{"formula": "Y₂S", "sg": "P6₃mc, No. 186", "xc": "r²SCAN+SOC", "volume [Å³ per atom]": 26}
{"formula": "AsP", "sg": "P3̄m1, No. 164", "case": "at p = 6 GPa", "xc": "r²SCAN+D3(BJ)", "lattice constant a [Å]": 3.351, "lattice constant c [Å]": 7.816, "density [g/cm³]": 4.628, "mean distance to the nearest neighbour [Å]": 2.337, "shortest distance from P to its first shell of neighbours [Å]": 2.337, "longest distance from P to its first shell of neighbours [Å]": 2.337}
{"formula": "Ga₅N₂PAs₂", "sg": "R3m, No. 160", "xc": "PET-OMat-S (machine-learned potential)", "elastic constant C44 [GPa]": 40.15, "Poisson's ratio (Hill average)": 0.276, "Vickers hardness (empirical estimate) [GPa]": 6.430, "longitudinal speed of sound in a polycrystal [km/s]": 5.188, "transverse speed of sound in a polycrystal [km/s]": 2.885, "elastic Debye temperature [K]": 364.4}
{"formula": "Rh3P3I5Cl", "sg": "P31m", "xc": "r²SCAN+rVV10", "remark": "doubtful: it includes the strain energy of another functional's geometry", "energy of formation [eV per atom]": -0.6}
{"formula": "CuAu₃", "sg": "Pm3̄m, No. 221", "case": "strained +3.6% in shear between [110] and [001]", "xc": "MS1", "remark": "doubtful: the k-mesh, or the interpolation on it, may be too coarse", "density of states within about 0.2 eV of the Fermi level [states/eV per atom]": 0.284, "mean Fermi velocity [10⁵ m/s]": 8.500}
{"formula": "tetragonal silver gallium sulfide", "case": "-1.5% equibiaxial strain in (110)", "xc": "PET-OMat-S (machine-learned potential)", "volume [Å³ per atom]": 22, "experimental value": "unstrained AgGaS2 (I-42d): volume = 21.15 Å³/atom (diffraction)"}
{"formula": "AuPdBa₂P₂", "sg": "P6̄m2, No. 187", "case": "at p = 2 GPa", "xc": "r2SCAN", "volume [Å³ per atom]": 24}
{"formula": "ZnIr₃Sc₂", "sg": "P3̄m1, No. 164", "xc": "PBEsol", "resistivity times mean free path, ρλ (in the basal plane) [10⁻¹⁶ Ω m²]": 12.23, "resistivity times mean free path, ρλ (along c) [10⁻¹⁶ Ω m²]": 11.87, "Poisson's ratio (Hill average)": 0.322, "longitudinal speed of sound in a polycrystal [km/s]": 4.733, "transverse speed of sound in a polycrystal [km/s]": 2.424, "elastic Debye temperature [K]": 326.4}
{"formula": "ordered Cd₀.₅Zn₀.₅SnO₂", "sg": "Pm, No. 6", "xc": "r2SCAN", "volume [Å³ per atom]": 15}
{"formula": "Mn₂Ni₃Y", "sg": "P6/mmm, No. 191", "xc": "PBEsol+SOC", "density of states within about 0.2 eV of the Fermi level [states/eV per atom]": 0.779, "largest spin moment on one atom [μB]": 3.233, "largest orbital moment on one atom, in size [μB]": 0.029}
{"formula": "LaPt2Ge2", "sg": "I4/mmm", "xc": "PET-OMAD-S (machine-learned potential)", "volume [Å³ per atom]": 19}
{"formula": "SnPbSc₂O₆", "sg": "R3, No. 146", "case": "+3% equibiaxial strain in (0001)", "xc": "HSE06+BSE", "refractive index at 589 nm with excitons": 2.365}
{"formula": "HfMoSn2S8", "sg": "C2/m", "case": "+0.75% biaxial strain in the (010) plane", "xc": "optB88-vdW", "volume [Å³ per atom]": 23}
{"formula": "ordered Hf₀.₇₅Zr₀.₂₅O₂", "sg": "P1, No. 1", "xc": "PBEsol", "static permittivity": 19}
{"formula": "ordered Ba₀.₂₅Sr₀.₇₅NiSi", "sg": "I4mm, No. 107", "case": "+1.5% equibiaxial strain in (100)", "xc": "optPBE-vdW", "density of states within about 0.4 eV of the Fermi level [states/eV per atom]": 0.713, "energy relative to the unstrained cell [meV/atom]": 1.952, "mean in-plane stress, positive in tension [GPa]": 0.852}
{"formula": "InCu₂Au", "sg": "P4/mmm, No. 123", "xc": "LDA", "lowest optical phonon at the zone centre (negative if imaginary) [cm⁻¹]": 80.04}
{"formula": "GaAlSe2", "sg": "Pnma", "xc": "PET-OMat-S (machine-learned potential)", "lowest optical phonon at the zone centre (negative if imaginary) [cm⁻¹]": 24.76, "mean lattice thermal conductivity at 300 K [W/(m K)]": 1.234, "mean lattice thermal conductivity at 300 K with a single isotope of each element [W/(m K)]": 1.242}
{"formula": "Al₃Ga₄N₃Sb₄", "sg": "R3m, No. 160", "xc": "PBEsol", "bulk modulus [GPa]": 58}
{"formula": "ordered Mg₀.₅Zn₀.₅Te", "sg": "P4̄m2, No. 115", "case": "superlattice with a 1 + 1 repeat", "xc": "HSE06", "calculated band gap [eV]": 2.5}
{"formula": "AlSiCN", "sg": "P3m1", "xc": "r2SCAN", "energy of formation [eV per atom]": -1.0}
{"formula": "PbSnBe₂PAs₃", "sg": "P1, No. 1", "xc": "MACE-MPA-0 (machine-learned potential)", "volume [Å³ per atom]": 22}
{"formula": "Pb₃Mg₂S₃Se₂", "sg": "R3̄m, No. 166", "xc": "PBEsol", "calculated band gap [eV]": 0.4}
{"formula": "ordered Hg₀.₁₂₅Zn₀.₈₇₅S₀.₈₇₅Se₀.₁₂₅", "sg": "P3m1, No. 156", "xc": "rMS-RPBEl", "hole mass (harmonic mean over directions) [m_e]": 0.383}
{"formula": "Al₂PtNb", "sg": "P4/mmm, No. 123", "xc": "PBEsol", "lowest optical phonon at the zone centre (negative if imaginary) [cm⁻¹]": 89.33}